First-principles data

crystal & symmetry & case & measured & functional & remark & result \\
\hline
BaF$_{7}$InNi & C2/c, #15 & - & - & r2SCAN & - & net magnetization 0.2 μ_B/atom \\
tetragonal CrB & I41/amd & +6.75% shear strain between [110] and [001] & - & r2SCAN & - & D(E) averaged from about 0.2 eV below to about 0.2 eV above E$_{F}$ 0.515 states/eV per atom; total energy per atom referenced to zero strain 28.16 meV per atom; shear stress τ 16.20 GPa \\
NaCl-type LaSb & - & - & volume = 34.35 Å³/atom (diffraction) & revPBE+D3(BJ)-ATM & - & volume 34 Å³ per atom \\
2H-BaMnO3 & P63/mmc & spins ferromagnetic & - & WC & doubtful: so small a gap may close between the k-points & calculated bandgap 0.0 eV \\
CsMgBiH6 & P3m1 & - & - & r2SCAN & - & mass density 3.450 g/cc; average nearest-neighbour interatomic distance 1.942 Å; lattice parameter along the a axis 6.672 Å; lattice constant c 4.647 Å; mean distance between the cesium site and the 12 closest atoms 3.246 Å \\
ordered Ga$_{0.5}$Al$_{0.5}$N & F$\bar{4}$3m, #216 & - & - & MACE-MPA-0 (machine-learned potential) & - & E$_{form}$ -1.0 eV/atom \\
ordered Si$_{0.75}$Sn$_{0.25}$ & P$\bar{4}$m2, #115 & +1.6% biaxial strain in the (001) plane & - & r2SCAN & - & calculated bandgap 0.5 eV \\
Se$_{2}$Zr & - & isolated sheet, +3% uniaxial strain in its plane, at right angles to a shortest lattice vector & - & r2SCAN & - & ionization potential (IP) 5.9 eV \\